Calculated properties

## tetradymite-type Sb2Te2Se (R-3m)
optB86b-vdW results
mean atomic volume: 30.8 Å³ per atom
experiment: volume = 30.32 Å³/atom (302 K, diffraction)

## Cl2MoO (#12)
r2SCAN+rVV10 results
mean atomic volume: 18.9 Å³ per atom

## CeCu2Si2 (#139)
r2SCANh results
mean atomic volume: 16.6 Å³ per atom
experiment: volume = 16.59 Å³/atom (198 K, diffraction)

## AuI (P42/ncm)
MS2 results
mean atomic volume: 32.8 Å³ per atom
experiment: volume = 32.48 Å³/atom (diffraction)

## InNaTe2 (#140)
B3LYP results
mean atomic volume: 34.5 Å³ per atom
experiment: volume = 31.53 Å³/atom (diffraction)

## CsSbS2 (P21/c)
PBE results
mean atomic volume: 34.8 Å³ per atom
experiment: volume = 32.64 Å³/atom (diffraction)

## CsCl-type RhSc
HSEsol results
mean atomic volume: 16.0 Å³ per atom
experiment: volume = 16.45 Å³/atom (diffraction)

## AgSe2Tl (#162)
r2SCAN+D4 results
mean atomic volume: 27.8 Å³ per atom
experiment: volume = 28.01 Å³/atom (diffraction)

## CdCuO6Se2 (#14)
revPBE+D3 results
mean atomic volume: 14.3 Å³ per atom
experiment: volume = 14.13 Å³/atom (293 K, diffraction)

## IrSi3 (P63mc)
r2SCAN0 results
mean atomic volume: 15.0 Å³ per atom
experiment: volume = 13.57 Å³/atom (diffraction)

## cubic CTi
vdW-DF-cx results
mean atomic volume: 10.0 Å³ per atom
experiment: volume = 10.13 Å³/atom (diffraction)

## antifluorite K2Se (Fm-3m)
r2SCAN results
mean atomic volume: 37.9 Å³ per atom
experiment: volume = 37.69 Å³/atom (diffraction)

## Fe2Mo3O8 (P63mc)
BEEF-vdW results
mean atomic volume: 11.4 Å³ per atom
experiment: volume = 11.16 Å³/atom (diffraction)

## corundum-type O3V2 (#167)
SCAN results
mean atomic volume: 10.0 Å³ per atom
experiment: volume = 9.88 Å³/atom (diffraction)

## γ-Ni2O4Si
HSE06+D3 results
remark: D3 may have made this false
mean atomic volume: 9.2 Å³ per atom
experiment: volume = 9.30 Å³/atom (293 K, diffraction)

## triclinic CuO4W (#2)
revPBE+D3 results
mean atomic volume: 11.3 Å³ per atom
experiment: volume = 11.02 Å³/atom (diffraction)

## BBi3O9Te (#173)
revPBE+D3 results
mean atomic volume: 14.1 Å³ per atom
experiment: volume = 13.97 Å³/atom (293 K, diffraction)

## dhcp La (P63/mmc)
LDA results
mean atomic volume: 32.2 Å³ per atom
experiment: volume = 37.42 Å³/atom (diffraction)

## K2O2 (Cmce)
vdW-DF2 results
mean atomic volume: 20.0 Å³ per atom
experiment: volume = 19.10 Å³/atom (diffraction)

## InSb2Se4Br (C2/m)
PBE results
mean atomic volume: 29.6 Å³ per atom
experiment: volume = 27.35 Å³/atom (293 K, diffraction)

## holmium orthoferrite (FeHoO3)
r2SCAN+rVV10 results
mean atomic volume: 11.0 Å³ per atom
experiment: volume = 11.22 Å³/atom (diffraction)

## Cl3Er (#12)
RPBE results
mean atomic volume: 39.0 Å³ per atom

## δ-NTa (#225)
PBE results
mean atomic volume: 10.8 Å³ per atom
experiment: NTa (P6/mmm): volume = 11.28 Å³/atom (diffraction)

## half-Heusler ZrNiSn (F-43m)
r2SCAN0 results
mean atomic volume: 18.7 Å³ per atom
experiment: volume = 19.04 Å³/atom (diffraction)

## CaMn2O4 (#57)
LAK results
mean atomic volume: 11.2 Å³ per atom
experiment: volume = 10.91 Å³/atom (300 K, diffraction)

## Ag5IO6 (#167)
SCAN results
mean atomic volume: 13.6 Å³ per atom
experiment: volume = 13.63 Å³/atom (diffraction)

## tetragonal H2O4PRb
B3LYP results
mean atomic volume: 13.7 Å³ per atom
experiment: H2O4PRb (Fdd2): volume = 13.04 Å³/atom (diffraction)

## InAlP2 (I-42d)
r2SCAN+rVV10 results
mean atomic volume: 22.8 Å³ per atom

## rocksalt SrTe (#225)
AM05 results
mean atomic volume: 36.7 Å³ per atom

## T′-CuNd2O4 (#139)
HSEsol results
mean atomic volume: 13.3 Å³ per atom
experiment: volume = 13.57 Å³/atom (293 K, diffraction)

## O6RbTe2Y (#62)
PBE0 results
mean atomic volume: 18.9 Å³ per atom
experiment: volume = 17.90 Å³/atom (298 K, diffraction)

## hexagonal B2Nb
PET-MAD (a learned potential that was trained on r2SCAN), at its own relaxed structure and not DFT's results
mean atomic volume: 9.3 Å³ per atom